Computed values

- KCr3O8 (space group C2/m), spins alternating (010) planes: PBE0 largest spin moment on one atom 2.761 μB
- monoclinic CdMnTe2 (cadmium manganese telluride) (space group Cm, #8), under +0.75% shear between [100] and [010]: vdW-DF2 largest spin moment on one atom 4.428 μB, energy relative to the unstrained cell 0.082 meV/atom, shear stress 0.094 GPa
- cubic FePb2TaO6 (iron lead tantalum oxide) (space group Fm-3m, #225), (111) in-plane biaxial strain of +2%: HSE (remark: doubtful) largest spin moment on one atom 4.248 μB; vs observed: unstrained FePb2TaO6 (alloy, R3m): ordered moment 3.08 μB (for Fe, 10 K, neutron powder diffraction)
- monoclinic silver chromite (space group C2/m, #12), (100) in-plane biaxial strain of -1%: GGA-PBEsol largest spin moment on one atom 2.642 μB, energy relative to the unstrained cell 1.941 meV/atom, mean in-plane stress, positive in tension -2.599 GPa
- cubic Lu-Mn-Ga compound Lu4MnGa12 (space group Im-3m, #229): GGA-PBE largest spin moment on one atom 2.250 μB
- orthorhombic Sr2Mn2O5 (strontium manganese oxide) (space group Pbam, #55), +1.5% biaxial strain in (010), no Poisson relaxation: PBE+U (remark: not the ground state) largest spin moment on one atom 3.833 μB; vs observed: unstrained Sr2Mn2O5 (Pbam): ordered moment 3.44 μB (for Mn, 20 K, neutron powder diffraction)
- monoclinic Cd4MnO5 (cadmium manganese oxide) (space group C2/m, #12): r²SCAN largest spin moment on one atom 4.520 μB
- monoclinic Na2CoSnO4 (sodium cobalt tin oxide) (space group C2/m, #12), (001) in-plane biaxial strain of +2%: PBEsol+U largest spin moment on one atom 2.764 μB
- hexagonal MgZnCr3O8 (magnesium zinc chromium oxide) (space group P63mc, #186): r²SCAN largest spin moment on one atom 2.250 μB
- La2CoCuSb4 (space group P-4m2), +1.5% biaxial strain in the (001) plane: WC (remark: doubtful) largest spin moment on one atom 0.833 μB
- orthorhombic Ba2MgNi4Ge4 (barium magnesium nickel germanide) (space group Cmcm, #63): GGA-PBE largest spin moment on one atom 0.000 μB
- Cu2MnSiO4 (space group Pc): r²SCAN largest spin moment on one atom 4.470 μB
- GdErV2O8 (space group I-4m2), +1.2% shear strain between [110] and [001]: GGA-PBE largest spin moment on one atom 6.822 μB, shear stress 0.466 GPa
- MnIrNiSn7 (space group Fmm2): GGA-PBE largest spin moment on one atom 2.020 μB
- rhombohedral Sr3InCrO6 (strontium indium chromium oxide) (space group R-3c, #167): PBE+U largest spin moment on one atom 2.920 μB
- orthorhombic La3Rh6Co2B6 (lanthanum rhodium cobalt boride) (space group Fmmm, #69): GGA-PBE largest spin moment on one atom 0.000 μB
- rhombohedral Ni2BaSb2O8 (space group R3, #146): revPBE largest spin moment on one atom 1.519 μB
- orthorhombic CaMn3Pt4O12 (calcium manganese platinum oxide) (space group Immm, #71): r²SCAN largest spin moment on one atom 4.280 μB
- orthorhombic FeCoF4 (iron cobalt fluoride) (space group Cmmm, #65): GGA-PBE largest spin moment on one atom 3.631 μB, shear modulus (Hill average) 32.17 GPa, Young's modulus (Hill average) 87.35 GPa, Poisson's ratio (Hill average) 0.358, longitudinal speed of sound in a polycrystal 5.792 km/s, transverse speed of sound in a polycrystal 2.726 km/s
- NaBa3Ru2O9 (space group P63/mmc): HSE (remark: not the ground state) largest spin moment on one atom 1.272 μB
- corundum V2O3 (space group R-3c): GGA-PBE largest spin moment on one atom 1.051 μB; vs observed: ordered moment 1.2 μB (for V)
- tetragonal Gd-Ni-Sn compound GdNi9Sn2 (space group P4/mbm, #127): PBE+U largest spin moment on one atom 6.900 μB
- orthorhombic Mn-Fe-Pt compound Mn2FePt3 (space group Cmmm, #65): LDA largest spin moment on one atom 2.737 μB
- rokühnite (H4FeO2Cl2): HSE largest spin moment on one atom 3.411 μB
- rhombohedral bismuth ferrite, uniaxial [0001] strain of +1%: HSE03 (remark: not the ground state) largest spin moment on one atom 4.218 μB; vs observed: unstrained BiFeO3 (R3c): ordered moment 3.75 μB (for Fe)
- rhombohedral manganese sulfide (space group R-3m, #166), +1.6% biaxial strain in (0001), no Poisson relaxation: GGA-PBEsol largest spin moment on one atom 4.090 μB, energy relative to the unstrained cell 4.426 meV/atom, mean in-plane stress, positive in tension 2.941 GPa; vs observed: unstrained MnS (α, Fm-3m): ordered moment 5 μB (for Mn, 4.2 K)
- spinel GeNi2O4: AM05 largest spin moment on one atom 1.523 μB; vs observed: ordered moment 2.2 μB (spinel, for Ni, neutron diffraction)
- cubic Rb2KCrF6 (rubidium potassium chromium fluoride) (space group Fm-3m, #225): r²SCAN largest spin moment on one atom 2.858 μB
- Ba2Co3As2P2 (space group Ibam): GGA-PBE largest spin moment on one atom 0.000 μB
- tetragonal Pb2BiVO6 (lead bismuth vanadium oxide) (space group P4/mmm, #123): HSE (remark: not the ground state) largest spin moment on one atom 0.770 μB
- rhombohedral Zn3CrAlO6 (zinc chromium aluminum oxide) (space group R3m, #160): r²SCAN largest spin moment on one atom 2.970 μB
- monoclinic K3NaMnO4 (potassium sodium manganese oxide) (space group C2/c, #15): r²SCAN largest spin moment on one atom 3.370 μB